Nb3Co2Al3 [P-62m]; PET-OMat-S (machine-learned potential); lowest zone-center optical phonon frequency (negative if imaginary): 118.3 cm⁻¹
Ti6N [Cmmm]; HSE12; lowest zone-center optical phonon frequency (negative if imaginary): 104.4 cm⁻¹
CsAuS3 [C2/c]; HSE06; lowest zone-center optical phonon frequency (negative if imaginary): 15.43 cm⁻¹
AuCdAlS3 [Cm]; PBEsol; lowest zone-center optical phonon frequency (negative if imaginary): -35.87 cm⁻¹
YHI2 [P63/mmc]; rVV10; lowest zone-center optical phonon frequency (negative if imaginary): 16.10 cm⁻¹
Ge6S2Se3Te [P2/m]; PBEsol; lowest zone-center optical phonon frequency (negative if imaginary): -100.0 cm⁻¹
xenotime yttrium phosphate; PBEsol; lowest zone-center optical phonon frequency (negative if imaginary): 111.4 cm⁻¹; lattice thermal conductivity at 300 K, averaged over x, y and z: 15.72 W/m·K; lattice thermal conductivity perpendicular to the c axis at 300 K: 13.48 W/m·K; lattice thermal conductivity parallel to c (300 K): 20.19 W/m·K; mean phonon thermal conductivity κph at 300 K, excluding phonon-isotope scattering: 15.74 W/m·K; vs measured: thermal conductivity 12.02 W/(m K) (polycrystal, 98% dense, 293 K, from thermal diffusivity and specific heat)
Sn6SiO8 [F-43m]; MACE-MPA-0 (machine-learned potential); lowest zone-center optical phonon frequency (negative if imaginary): -46.63 cm⁻¹
Co3Al2Ge [Cmmm], on the lattice of Co3Ga2Ge; PBEsol; lowest zone-center optical phonon frequency (negative if imaginary): 129.7 cm⁻¹
Ba3AlO [Pm-3m]; vdW-DF-C09; lowest zone-center optical phonon frequency (negative if imaginary): 34.89 cm⁻¹
SrCrF6 [R-3]; PBEsol (remark: doubtful: it relaxed to a cell whose proportions differ from the given one's by over 8%); lowest zone-center optical phonon frequency (negative if imaginary): 56.24 cm⁻¹
Mg2HgCd2S5 [I-4m2], at 1.5 GPa; r²SCAN; lowest zone-center optical phonon frequency (negative if imaginary): 22.67 cm⁻¹; average electronic part of the relative permittivity: 5.200; long-wavelength refractive index n∞ averaged over polarisation directions: 2.280
Ti4MoPd3 [P4/mmm]; PBEsol; lowest zone-center optical phonon frequency (negative if imaginary): 48.08 cm⁻¹
AgCuGa2O4 [P-6m2], -3.6% biaxial strain in the (0001) plane; r²SCAN; lowest zone-center optical phonon frequency (negative if imaginary): 43.84 cm⁻¹
stibnite (antimony trisulfide), +2% uniaxial strain along [001]; HSE06+D3; lowest zone-center optical phonon frequency (negative if imaginary): 18.29 cm⁻¹
ScHfTi2N4 [P2/m]; PBEsol; lowest zone-center optical phonon frequency (negative if imaginary): 161.9 cm⁻¹; electron-phonon coupling strength λ: 0.519; electron mean free path at 300 K: 5.527 nm
CaMgS2 [P4/mmm]; PET-MAD-S 1.6 (machine-learned potential); lowest zone-center optical phonon frequency (negative if imaginary): 114.9 cm⁻¹
ordered GeS0.5Se0.5 [I41/amd], at 2 GPa; PBEsol; lowest zone-center optical phonon frequency (negative if imaginary): -84.10 cm⁻¹
In4AlGaP4Sb2 [P1], on the lattice of In4AlGaAs4Sb2; MACE-MPA-0 (machine-learned potential); lowest zone-center optical phonon frequency (negative if imaginary): 48.44 cm⁻¹
InGa4P5 [R3m], +1% uniaxial strain along [0001]; r²SCAN; lowest zone-center optical phonon frequency (negative if imaginary): 50.30 cm⁻¹; average electronic part of the relative permittivity: 9.565; long-wavelength refractive index n∞ averaged over polarisation directions: 3.093
Tl3VSe4 [I-43m]; r²SCAN; lowest zone-center optical phonon frequency (negative if imaginary): 31.16 cm⁻¹; average electronic part of the relative permittivity: 8.125; long-wavelength refractive index n∞ averaged over polarisation directions: 2.850; birefringence (ne − no): 0.000
wolframite-type scandium tantalate; PBEsol; lowest zone-center optical phonon frequency (negative if imaginary): 112.7 cm⁻¹; average electronic part of the relative permittivity: 5.107; long-wavelength refractive index n∞ averaged over polarisation directions: 2.260
Na2CaGeCl6 [R3], -2.25% biaxial strain in the (0001) plane, other dimensions held; PBEsol; lowest zone-center optical phonon frequency (negative if imaginary): 73.26 cm⁻¹; average electronic part of the relative permittivity: 3.405; long-wavelength refractive index n∞ averaged over polarisation directions: 1.845; birefringence (ne − no): 0.014
CuAgCdSnS4 [I-4]; r²SCAN; lowest zone-center optical phonon frequency (negative if imaginary): 44.31 cm⁻¹